Volume: theory against experiment

poitevinite (CuSO4·H2O)
- calculated, r²SCAN+rVV10: 9.58 Å³/atom
- calculated, SevenNet-l3i5+D3(BJ) (machine-learned potential): 9.828 Å³/atom
- calculated, r²SCAN+U+rVV10: 9.55 Å³/atom
- calculated, PBE+D3(BJ): 9.971 Å³/atom
- calculated, DFT (PBE): 10.54 Å³/atom
- calculated, r²SCAN+U: 9.78 Å³/atom
- calculated, DFT (r2SCAN): 9.85 Å³/atom
- measured: 9.69 Å³/atom (100 K, diffraction)

ZrCl (R-3m)
- calculated, DFT (LDA): 21.12 Å³/atom
- calculated, r²SCAN+D4: 22.99 Å³/atom
- calculated, PBE+D3(BJ): 22.17 Å³/atom
- calculated, r²SCAN+rVV10: 22.58 Å³/atom
- calculated, DFT (PBE): 25.62 Å³/atom
- calculated, vdW-DF-cx: 22.35 Å³/atom
- calculated, optB86b-vdW: 22.43 Å³/atom
- calculated, DFT (r2SCAN): 23.56 Å³/atom
- measured: 22.37 Å³/atom (diffraction)

Dy2Ti3Si4 (P41212)
- calculated, DFT (r2SCAN): 17.82 Å³/atom
- measured: 17.33 Å³/atom (diffraction)

U5Mo10B24 (Pmmn)
- calculated, DFT (r2SCAN): 10.5 Å³/atom
- measured: 10.43 Å³/atom (diffraction)

Hf3P2 (Pnma)
- calculated, DFT (PBEsol): 17.49 Å³/atom
- calculated, PET-OMat-S (machine-learned potential): 18.04 Å³/atom
- calculated, DFT (r2SCAN): 17.9 Å³/atom
- measured: 17.84 Å³/atom (293 K, diffraction)

SrCuSeF (P4/nmm)
- calculated, r²SCAN+rVV10: 17.82 Å³/atom
- calculated, DFT (PBEsol): 17.65 Å³/atom
- calculated, hybrid DFT (HSE06): 18.47 Å³/atom
- calculated, HSEsol: 17.66 Å³/atom
- calculated, r²SCAN+D3(BJ): 17.83 Å³/atom
- calculated, DFT (r2SCAN): 18.14 Å³/atom
- calculated, r²SCANh: 18.13 Å³/atom
- calculated, DFT (LDA): 16.84 Å³/atom
- measured: 18.25 Å³/atom (diffraction)

PaO (Fm-3m)
- calculated, DFT (r2SCAN): 14.89 Å³/atom
- measured: 14.91 Å³/atom (diffraction)
- measured: 15.26 Å³/atom (diffraction)

Li4Sm3Ge4 (Immm)
- calculated, DFT (r2SCAN): 19.58 Å³/atom
- calculated, DFT (PBE): 19.77 Å³/atom
- measured: 19.51 Å³/atom (200 K, diffraction)

Pr6Mg23C (Fm-3m)
- calculated, DFT (r2SCAN): 25.06 Å³/atom
- measured: 25.36 Å³/atom (298 K, diffraction)

RbBiGeS4 (P21/c)
- calculated, DFT (r2SCAN): 28.26 Å³/atom
- calculated, hybrid DFT (HSE06): 29.1 Å³/atom
- calculated, r²SCAN+rVV10: 26.91 Å³/atom
- calculated, rVV10: 27.64 Å³/atom
- calculated, PBE+D3: 26.73 Å³/atom
- calculated, r²SCAN0: 28.38 Å³/atom
- calculated, AM05: 27.96 Å³/atom
- calculated, DFT (PBEsol): 26.84 Å³/atom
- measured: 27.41 Å³/atom (153 K, diffraction)

CaCu5-type YbNi5
- calculated, DFT (r2SCAN): 13.14 Å³/atom
- measured: 13.44 Å³/atom (diffraction)

quartz-type BPO4
- calculated, PBE+D3: 9.751 Å³/atom
- calculated, DFT (PBEsol): 9.686 Å³/atom
- calculated, MACE-MPA-0 (machine-learned potential): 10.04 Å³/atom
- calculated, DFT (PBE): 10 Å³/atom
- calculated, DFT (LDA): 9.361 Å³/atom
- calculated, hybrid DFT (HSE06): 9.71 Å³/atom
- calculated, the RPA on the volume (on r²SCAN's orbitals): 9.42 Å³/atom
- calculated, DFT (r2SCAN): 9.58 Å³/atom
- measured: 9.48 Å³/atom (diffraction)